Simulation summary

orthorhombic ZrCuRbS3 in Cmcm, no. 63
functional: BLYP
ΔH_f: -1.33 eV/atom

NiSO4·H2O in C2/c
functional: vdW-DF2
ΔH_f: -1.14 eV/atom

monoclinic Mg7Si4O16H2 in C2, no. 5
functional: SCAN
ΔH_f: -2.88 eV/atom

gamma-dinickel orthosilicate
functional: BLYP
ΔH_f: -1.58 eV/atom
measured: formation enthalpy -1390 kJ/mol (powder, 298.15 K)

SrAl2O4 in P21
functional: MS2
ΔH_f: -3.14 eV/atom
measured: formation enthalpy -2325 kJ/mol (298 K, Barin's thermochemical tables)

defect chalcopyrite mercury selenogallate
functional: rVV10
ΔH_f: -0.45 eV/atom

rock-salt vanadium(II) oxide
functional: r2SCAN+D3
ΔH_f: -2.24 eV/atom
measured: formation enthalpy -431.8 kJ/mol, or -2.238 eV/atom (face-centred cubic, 298 K)

orthorhombic Ga2EuSe4 in Fddd, no. 70
functional: r2SCAN+D3
ΔH_f: -1.22 eV/atom

tetragonal gadolinium orthovanadate in I4_1/amd, no. 141
functional: PBE0
ΔH_f: -3.13 eV/atom

B2 CoHf in Pm-3m, no. 221
functional: r2SCAN0
ΔH_f: -0.57 eV/atom
measured: formation enthalpy -85.6 kJ/mol (298 K, direct synthesis calorimetry)

farringtonite magnesium orthophosphate
functional: vdW-DF-cx
ΔH_f: -2.71 eV/atom
measured: formation enthalpy -3780.7 kJ/mol (298 K)

orthorhombic thallium tetrathiophosphate in Pnma, no. 62
functional: revTPSS
ΔH_f: -0.41 eV/atom

monoclinic SnTl2S3 in C2/m, no. 12
functional: DFT (PBEsol)
ΔH_f: -0.37 eV/atom

Heusler AlNbNi2
functional: OFR2
ΔH_f: -0.45 eV/atom

orthorhombic InYBa2Se5 in Cmc2_1, no. 36
functional: optB86b-vdW
ΔH_f: -1.71 eV/atom

monoclinic auric chloride in P2_1/c, no. 14
functional: r2SCAN meta-GGA
ΔH_f: -0.39 eV/atom
measured: formation enthalpy -118 kJ/mol (298 K)

cubic Al2Mn3Si3O12 in Ia-3d, no. 230
functional: vdW-DF2
ΔH_f: -2.66 eV/atom
measured: formation enthalpy -5695 kJ/mol (polycrystal)

orthorhombic diruthenium trisilicide
functional: AM05
ΔH_f: -0.72 eV/atom

cerussite (lead(II) carbonate)
functional: vdW-DF3-opt2
ΔH_f: -1.51 eV/atom
measured: formation enthalpy -699.2 kJ/mol (cerussite, 298.15 K)

hexagonal trilithium nitride in P6/mmm, no. 191
functional: r2SCAN meta-GGA
ΔH_f: -0.44 eV/atom
measured: formation enthalpy -39.42 kcal/mol (298.15 K, weighted mean of two determinations, solution calorimetry)

NaCl-type holmium(III) nitride
functional: revTPSS
ΔH_f: -1.83 eV/atom
measured: formation enthalpy -356 kJ/mol (rock salt)

B20 RuGe in P213
functional: r2SCAN+D4
ΔH_f: -0.29 eV/atom

CoGa2O4 in Imma
functional: DFT (PBE)
ΔH_f: -1.48 eV/atom

spinel cadmium thioindate
functional: DFT (PBE)
ΔH_f: -0.61 eV/atom

Cs2NaBiCl6 in Fm-3m
functional: vdW-DF-cx
ΔH_f: -1.79 eV/atom

Ruddlesden–Popper Sr3Ti2O7 in I4/mmm
functional: optB86b-vdW
ΔH_f: -3.34 eV/atom

tetragonal Au2Zr in I4/mmm, no. 139
functional: HSEsol
ΔH_f: -0.64 eV/atom

cubic Pt2Er in Fd-3m, no. 227
functional: PBE+D3
ΔH_f: -1.09 eV/atom
measured: formation enthalpy -323.3 kJ/mol (powder, direct synthesis calorimetry)

L21 InTiNi2
functional: vdW-DF2
ΔH_f: -0.25 eV/atom
measured: formation enthalpy -114 kJ/mol (298 K, direct reaction calorimetry)

Gd3Ga5O12 in Ia-3d
functional: r2SCAN+D3
ΔH_f: -2.81 eV/atom

chalcopyrite magnesium silicon diphosphide
functional: r2SCAN0
ΔH_f: -0.55 eV/atom

monoclinic Hg3Se2Br2 in C2/m, no. 12
functional: BLYP
remark: it relaxed far from the starting structure
ΔH_f: -0.24 eV/atom